{"formula": "Cs2Tl2Br3Cl3", "sg": "Fmm2, #42", "xc": "SevenNet-0 (machine-learned potential)", "atomic volume [A^3/atom]": 39.0}
{"formula": "Zr3GeO8", "sg": "Pmmm", "experiment": "Zr3GeO8 (I-42m): volume = 10.91 Å³/atom (diffraction)", "xc": "SevenNet-0 (machine-learned potential)", "atomic volume [A^3/atom]": 12.5}
{"formula": "Hf3ZrTiN5", "sg": "Imm2, #44", "case": "biaxial ε∥ = -1.5%, (001) plane", "xc": "SevenNet-l3i5 (machine-learned potential)", "atomic volume [A^3/atom]": 11.3}
{"formula": "Ag4In2SnSb", "sg": "Pmm2", "case": "at 6 GPa", "xc": "PBE", "atomic volume [A^3/atom]": 20.8}
{"formula": "Pr2Fe2Co3Cu2", "sg": "R-3m", "xc": "PBE", "atomic volume [A^3/atom]": 15.7}
{"formula": "Pb3Sn2HgS6", "sg": "P4mm, #99", "case": "pressure: 0.5 GPa", "xc": "PBEsol", "atomic volume [A^3/atom]": 24.0}
{"formula": "Cs2LiGaI6", "sg": "P4/mmm, #123", "xc": "PBEsol", "atomic volume [A^3/atom]": 38.4}
{"formula": "Sn3Ge3Si4", "sg": "Imm2, #44", "xc": "LDA", "atomic volume [A^3/atom]": 23.8}
{"formula": "In2Ga2PAs3", "sg": "R3m", "xc": "GFN1-xTB (tight binding)", "atomic volume [A^3/atom]": 24.7}
{"formula": "manganese diselenide", "sg": "Pa-3, #205", "case": "antiferromagnetic order between adjacent (001) planes", "xc": "PBE", "atomic volume [A^3/atom]": 17.6}
{"formula": "Ti2PtAg", "sg": "P4/mmm, #123", "xc": "PET-OMat-S (machine-learned potential)", "atomic volume [A^3/atom]": 16.4}
{"formula": "Ag3Cu2NiSn2", "sg": "R3m", "case": "at 4 GPa", "xc": "PBEsol", "atomic volume [A^3/atom]": 15.4}